* chalcopyrite copper indium diselenide: PET-OMAD-S (machine-learned potential) single-crystal elastic constant C44 29.99 GPa, max. Γ phonon freq. (computed cell) 207.8 cm-1, Poisson's ratio (Voigt–Reuss–Hill average) 0.350, polycrystalline longitudinal sound velocity 3.871 km/s, transverse wave speed cT in a polycrystalline solid 1.859 km/s, ΘD (elastic) 215.5 K; vs lab value: Poisson's ratio = 0.35 (polycrystal, 295 K, from pulse-echo speeds of sound), longitudinal speed of sound = 3.77 km/s (diamond-like, literature experiment), transverse speed of sound = 2.1 km/s (diamond-like, literature experiment), Debye temperature = 222 K (chalcopyrite, calorimetric, 0 K value, low-temperature specific heat)
* Au1 Bi1 Mg1 [P3m1, #156]: PET-OMat-S (machine-learned potential) single-crystal elastic constant C44 5.48 GPa, Poisson's ratio (Voigt–Reuss–Hill average) 0.388, polycrystalline longitudinal sound velocity 2.408 km/s, transverse wave speed cT in a polycrystalline solid 1.032 km/s, ΘD (elastic) 119.5 K
* In1 Mg1 Sn1 Zn1 [P3m1, #156]: PET-MAD-S 1.6 (machine-learned potential) single-crystal elastic constant C44 7.65 GPa, Poisson's ratio (Voigt–Reuss–Hill average) 0.370, polycrystalline longitudinal sound velocity 3.250 km/s, transverse wave speed cT in a polycrystalline solid 1.476 km/s, ΘD (elastic) 172.2 K
* AgAlTe2 [R-3m]: MACE-MPA-0 (machine-learned potential) single-crystal elastic constant C44 6.63 GPa, Poisson's ratio (Voigt–Reuss–Hill average) 0.381, polycrystalline longitudinal sound velocity 3.192 km/s, transverse wave speed cT in a polycrystalline solid 1.402 km/s, ΘD (elastic) 160.8 K